Ba2SbVO6 (Fm-3m) | PET-OMat-S (machine-learned potential) | volume per atom 13.9 A^3/atom
ZrTi2N3 (Immm) | GGA-PBEsol | volume per atom 10.2 A^3/atom
Ni2Pt4Si3 (Amm2) | AM05 | volume per atom 13.4 A^3/atom
Janus SnSSe (P3m1) | r²SCAN+rVV10 | volume per atom 24.7 A^3/atom
ordered Sc0.8Al0.2N (Immm) | r²SCAN | volume per atom 10.8 A^3/atom
dicopper oxide (Pn-3m) | r²SCAN | volume per atom 12.9 A^3/atom; vs measured: volume = 12.96 Å³/atom (diffraction)
rhombohedral BFO | PET-OMat-S (machine-learned potential) (remark: not the ground state) | volume per atom 12.9 A^3/atom; vs measured: volume = 12.40 Å³/atom (10 K, diffraction)
ordered Cd0.5Zn0.5Te (I-42d) | PET-OMAD-S (machine-learned potential) | volume per atom 31.0 A^3/atom